Computed values

Q: What does Slack's formula on r²SCAN+U's elastic constants give for BaSrNiWO6 (F-43m, #216)?
A: The lattice thermal conductivity at room temperature from the Slack model is 12.0 W/m·K.

Task: estimate the Slack's formula on r²SCAN+U+rVV10's elastic constants result for Ti8O13 (P-1, #2).
Answer: lattice thermal conductivity at room temperature from the Slack model 3.08 W/m·K

Q: What does Slack's formula on r²SCAN's elastic constants give for Rb2CuTaTe4 (Fddd, #70)?
A: The lattice thermal conductivity at room temperature from the Slack model is 0.174 W/m·K.

Task: estimate the Slack's formula on r²SCAN's elastic constants result for Be4WO7 (F-43m, #216).
Answer: lattice thermal conductivity at room temperature from the Slack model 20.88 W/m·K

Task: estimate the Slack's formula on r²SCAN's elastic constants result for chalcopyrite ZnSnP2 (I-42d, #122).
Answer: lattice thermal conductivity at room temperature from the Slack model 9.8 W/m·K
Experimentally, it has a thermal conductivity of 4.2 W/(m K) (polycrystal, 300 K, flash thermal diffusivity).

Task: estimate the Slack's formula on r²SCAN's elastic constants result for LuSnSbO6 (P312, #149).
Answer: lattice thermal conductivity at room temperature from the Slack model 12.15 W/m·K

Q: What does Slack's formula on r²SCAN's elastic constants give for YInO3 (P6_3cm, #185)?
A: The lattice thermal conductivity at room temperature from the Slack model is 3.28 W/m·K.

Q: What does Slack's formula on r²SCAN's elastic constants give for Ca2Al2O5 (Ima2, #46)?
A: The lattice thermal conductivity at room temperature from the Slack model is 12.5 W/m·K.

Task: estimate the Slack's formula on r²SCAN's elastic constants result for HfSi2O6 (C2/c, #15).
Answer: lattice thermal conductivity at room temperature from the Slack model 7.3 W/m·K

Task: estimate the Slack's formula on r²SCAN's elastic constants result for ZnHfN2 (P3m1).
Answer: lattice thermal conductivity at room temperature from the Slack model 19.2 W/m·K

Q: What does Slack's formula on r²SCAN+U's elastic constants give for NaCuO2 (C2/m, #12)?
A: The lattice thermal conductivity at room temperature from the Slack model is 5.9 W/m·K.

Q: What does Slack's formula on r²SCAN's elastic constants give for CaGe2O5 (P-1)?
A: The lattice thermal conductivity at room temperature from the Slack model is 6.1 W/m·K.

Q: What does Slack's formula on r²SCAN's elastic constants give for Ca2ZnO3 (P-3m1, #164)?
A: The lattice thermal conductivity at room temperature from the Slack model is 5.4 W/m·K.

Q: What does Slack's formula on r²SCAN+U's elastic constants give for monoclinic WO3 (P21/c)?
A: The lattice thermal conductivity at room temperature from the Slack model is 8.2 W/m·K.

Q: What does Slack's formula on r²SCAN+rVV10's elastic constants give for MgZn2Te3 (Imm2, #44)?
A: The lattice thermal conductivity at room temperature from the Slack model is 2.3 W/m·K.

Q: What does Slack's formula on r²SCAN's elastic constants give for CsTe4 (P2_1/c, #14)?
A: The lattice thermal conductivity at room temperature from the Slack model is 0.3 W/m·K.

Q: What does Slack's formula on r²SCAN+U's elastic constants give for BaSrCu2O4 (P4/mmm, #123)?
A: The lattice thermal conductivity at room temperature from the Slack model is 13.4 W/m·K.

Task: estimate the Slack's formula on r²SCAN's elastic constants result for HfNF (P21/c).
Answer: lattice thermal conductivity at room temperature from the Slack model 3.64 W/m·K

Task: estimate the Slack's formula on r²SCAN+U's elastic constants result for Zn3In2Te6 (C2, #5).
Answer: lattice thermal conductivity at room temperature from the Slack model 2.1 W/m·K

Q: What does Slack's formula on r²SCAN's elastic constants give for Be2Si2As3P (C2, #5)?
A: The lattice thermal conductivity at room temperature from the Slack model is 27.82 W/m·K.

Q: What does Slack's formula on r²SCAN+rVV10's elastic constants give for CdAs2 (I4_122, #98)?
A: The lattice thermal conductivity at room temperature from the Slack model is 2.5 W/m·K.

Q: What does Slack's formula on r²SCAN's elastic constants give for LiHfON (I4_1md, #109)?
A: The lattice thermal conductivity at room temperature from the Slack model is 21.0 W/m·K.

Task: estimate the Slack's formula on r²SCAN's elastic constants result for CuGa2AsS2 (I-4m2, #119).
Answer: lattice thermal conductivity at room temperature from the Slack model 8.0 W/m·K

Task: estimate the Slack's formula on r²SCAN's elastic constants result for chalcopyrite-type ZnGeP2.
Answer: lattice thermal conductivity at room temperature from the Slack model 15.5 W/m·K
As measured, it has a thermal conductivity of 0.35 W/(cm K) (chalcopyrite, single crystal).

Q: What does Slack's formula on r²SCAN+rVV10's elastic constants give for Ag2CdSiTe4 (I-42m, #121)?
A: The lattice thermal conductivity at room temperature from the Slack model is 0.7 W/m·K.

Q: What does Slack's formula on r²SCAN's elastic constants give for CdGaPS (Pca2_1, #29)?
A: The lattice thermal conductivity at room temperature from the Slack model is 2.7 W/m·K.

Task: estimate the Slack's formula on r²SCAN's elastic constants result for chalcopyrite CdSiAs2 (I-42d, #122).
Answer: lattice thermal conductivity at room temperature from the Slack model 5.3 W/m·K

Task: estimate the Slack's formula on r²SCAN's elastic constants result for TiSi2O6 (C2/c).
Answer: lattice thermal conductivity at room temperature from the Slack model 12.1 W/m·K

Q: What does Slack's formula on r²SCAN's elastic constants give for Th(TeO3)2 (P2_1/c, #14)?
A: The lattice thermal conductivity at room temperature from the Slack model is 1.14 W/m·K.

Q: What does Slack's formula on r²SCAN+U's elastic constants give for LiLa2MoO6 (P2_1/c, #14)?
A: The lattice thermal conductivity at room temperature from the Slack model is 3.77 W/m·K.

Task: estimate the Slack's formula on r²SCAN's elastic constants result for FeB2 (Pnma, #62).
Answer: lattice thermal conductivity at room temperature from the Slack model 90.8 W/m·K

Q: What does Slack's formula on r²SCAN+U's elastic constants give for double perovskite Ba2NiMoO6 (Fm-3m, #225)?
A: The lattice thermal conductivity at room temperature from the Slack model is 11.5 W/m·K.